HfTiNb8 (#65), biaxially strained by +1.5% in the (010) plane by PET-MAD-S 1.6 (machine-learned potential) (remark: without LO-TO splitting) => maximum zone-center phonon frequency (no LO-TO splitting) 210 cm^-1
Co2NiGe3 (#12) by r²SCAN (remark: doubtful: it relaxed to a cell whose proportions differ from the given one's by over 8%; without LO-TO splitting) => maximum zone-center phonon frequency (no LO-TO splitting) 295 cm^-1
GeSi3 (#156), at a pressure of 4 GPa by r²SCAN (remark: without LO-TO splitting) => maximum zone-center phonon frequency (no LO-TO splitting) 521 cm^-1; vs observed: Si0.75Ge0.25 (diamond-type random alloy, Fd-3m): highest zone-centre phonon 502 cm⁻¹ (film, 300 K, Raman scattering)
Ti3WCN (#44) by MACE-MPA-0 (machine-learned potential) (remark: without LO-TO splitting) => maximum zone-center phonon frequency (no LO-TO splitting) 627 cm^-1
BeAg2SiS4 (#82) by GGA-PBEsol (remark: without LO-TO splitting) => maximum zone-center phonon frequency (no LO-TO splitting) 527 cm^-1
manganese (Mn) (#166), biaxially strained by +2% in the (0001) plane by PET-OMAD-S (machine-learned potential) (remark: without LO-TO splitting) => maximum zone-center phonon frequency (no LO-TO splitting) 304 cm^-1
orthorhombic germanium selenide by r2SCAN+rVV10 (remark: without LO-TO splitting) => maximum zone-center phonon frequency (no LO-TO splitting) 235 cm^-1; vs observed: GeSe (gamma, hexagonal layered, P63mc): highest zone-centre phonon 269 cm⁻¹ (Raman spectroscopy)
Sr2Cu3Ge (#166), fixed Sr2Pd3Ge cell by r²SCAN (remark: without LO-TO splitting) => maximum zone-center phonon frequency (no LO-TO splitting) 150 cm^-1
BaAgBiS3 (P21/m) by r²SCAN (remark: without LO-TO splitting) => maximum zone-center phonon frequency (no LO-TO splitting) 261 cm^-1
TlCu3S2 (C2/m) by GGA-PBEsol (remark: without LO-TO splitting) => maximum zone-center phonon frequency (no LO-TO splitting) 332 cm^-1
Ge4SSe2Te (#10) by GGA-PBEsol (remark: without LO-TO splitting) => maximum zone-center phonon frequency (no LO-TO splitting) 195 cm^-1
CuBC4N4 (P-43m), -4.5% uniaxial strain along [001] by BLYP (remark: without LO-TO splitting) => maximum zone-center phonon frequency (no LO-TO splitting) 2275 cm^-1
W2Mo2S7Se (P3m1), -0.75% biaxial strain in the (0001) plane by rVV10 (remark: without LO-TO splitting) => maximum zone-center phonon frequency (no LO-TO splitting) 445 cm^-1
Ag2HfWO6 (#148) by HSE (remark: without LO-TO splitting) => maximum zone-center phonon frequency (no LO-TO splitting) 929 cm^-1
CdZn3S4 (P-4m2) by GGA-PBEsol (remark: without LO-TO splitting) => maximum zone-center phonon frequency (no LO-TO splitting) 324 cm^-1
Y3InN (#221) by AM05+U (remark: without LO-TO splitting) => maximum zone-center phonon frequency (no LO-TO splitting) 414 cm^-1